Calculated properties

Ti₄ZnGeC₂ (P6̄m2, No. 187), fluorine-on-carbon substitution (F_C), 1 in every 8 substituted by r2SCAN -> unit-cell parameter a 3.068 Å, lattice parameter c 13.23 Å, average distance from the impurity site to the 6 nearest atoms 2.229 Å, ΔV_atom/V_atom -0.115 %
NdZnAsO (P4/nmm, No. 129) by HSE06 (remark: doubtful) -> calculated band gap 1.6 eV [experiment: band gap = 1.9 eV (optical)]
MgS (P4₂/mnm, No. 136), phosphorus-on-sulfur substitution (P_S), 1 in every 16 substituted by HSE06 -> calculated largest Eg near the Fermi energy 2.063 eV, calculated highest occupied to lowest unoccupied eigenvalue gap 1.772 eV, total spin magnetic moment of the cell 1 μ_B, largest local spin magnetic moment μ_spin 0.330 μ_B
K2AuP (Cmcm), Bi substituting for P, 1 in 8 by r2SCAN -> unit-cell parameter a 9.892 Å, b-axis lattice constant 7.407 Å, lattice parameter c 6.372 Å, average distance from the impurity site to the 2 nearest atoms 2.731 Å, ΔV_atom/V_atom 4.021 %
InGa6P3As4 (R3m) by BEEF-vdW -> calculated largest Eg near the Fermi energy 0.653 eV, calculated highest occupied to lowest unoccupied eigenvalue gap 0.653 eV
tetragonal rutile VO₂, lutetium-on-vanadium substitution (Lu_V), 1 in every 8 substituted by LAK -> electronic density of states near the Fermi level (within about 0.4 eV) 0.337 states/eV per atom, spin polarisation near the Fermi level 99.55 %, total spin magnetic moment of the cell 6 μ_B, largest local spin magnetic moment μ_spin 1.104 μ_B
Lu2SiO5 (P21/c) by r2SCAN -> unit-cell parameter a 9.048 Å, b-axis lattice constant 6.632 Å, lattice parameter c 6.613 Å, conventional unit cell angle β 101.4 degrees [experiment: a = 8.987, b = 6.706, c = 6.595 Å (X-ray diffraction, on the paper's own axes)]
Pb₄SnSSe₄ (010) (C2/m, No. 12), 8.5 Å thin film by revTPSS -> E_vac − E_CBM 3.4 eV
ScAg₅ (P4/mmm, No. 123), copper-on-silver substitution (Cu_Ag) (next to 10 Ag), 1 in every 20 substituted by r2SCAN -> unit-cell parameter a 3.436 Å, lattice parameter c 9.091 Å, average distance from the impurity site to the 10 nearest atoms 2.805 Å, ΔV_atom/V_atom -1.267 %
NaLiTiTeO6 (R3) by rMS-RPBEl (remark: doubtful: it includes the strain energy of another functional's geometry) -> mixing enthalpy with respect to R3 Na₂TiTeO₆ and R3 Li₂TiTeO₆ -2.047 meV/atom
Sc₂MnNi₃ (P6₃/mmc, No. 194) by PBEsol -> unit-cell parameter a 4.909 Å, lattice parameter c 7.812 Å, crystallographic density Dx 6.537 g/cc, mean NN distance 2.551 Å, average distance from Mn to its 6 nearest neighbors 2.426 Å
VNbO₄ (P2/c, No. 13), fluorine-on-oxygen substitution (F_O) (next to 2 Nb and 1 V), 1 in every 16 substituted by r2SCAN -> ΔE_sub -0.4 eV
La₂Pt₃HfGe₄ (P4̄m2, No. 115), aluminum-on-platinum substitution (Al_Pt) (4-fold site), 8.33% Al substitution by r2SCAN -> electronic density of states near the Fermi level (within about 0.4 eV) 0.342 states/eV per atom
PtNi2Cu5 (I4/mmm), (100) surface, 3.6 Å film by r2SCAN (remark: doubtful) -> surface energy 2.0 J/m²
Mg₃MoN₄ (Pmn2₁, No. 31), gallium-on-magnesium substitution (Ga_Mg) (site 1 of 2), 1 in every 12 substituted by r2SCAN -> total spin magnetic moment of the cell 1 μ_B, largest local spin magnetic moment μ_spin 0.238 μ_B
Mg₄AgCu (100) (I422, No. 97), 6.5 Å thin film by LDA (remark: doubtful) -> electronic density of states near the Fermi level (within about 0.2 eV) 0.429 states/eV per atom
Na₃LiTi₄Ir₄Sn₄ (P4̄3m, No. 215) by LDA -> me* 0.71 m_e
RuCoNi (C2/m, No. 12) by PBEsol -> E_f 0.1 eV per atom
MgPbSnS₃ (P3m1, No. 156) by r2SCAN -> unit-cell parameter a 3.995 Å, lattice parameter c 9.994 Å
Cu₅Si (Cm, No. 8), aluminum-on-silicon substitution (Al_Si), 1 in every 6 substituted by PBEsol -> electronic density of states near the Fermi level (within about 0.4 eV) 0.296 states/eV per atom
BaCoTe₂O₈ (C2/m, No. 12) by HSE06 -> minimum interatomic distance 1.801 Å
ZrCoCu2 (I4/mmm), (100) surface, 3.6 Å film by PBEsol -> electronic density of states near the Fermi level (within about 0.2 eV) 1.011 states/eV per atom
B₄C₂SeS (I4̄, No. 82) by RPA@r2SCAN -> mixing enthalpy with respect to I4̄2d B₂CS and I4̄2d B₂CSe 13.92 meV/atom
Mn₂Pt₆Ni (Fmmm, No. 69) by PBEsol+DMFT (remark: not the ground state) -> largest lasting magnetic moment of any d shell in the paramagnetic regime 3.696 μ_B, maximum equal-time d-shell moment 3.843 μ_B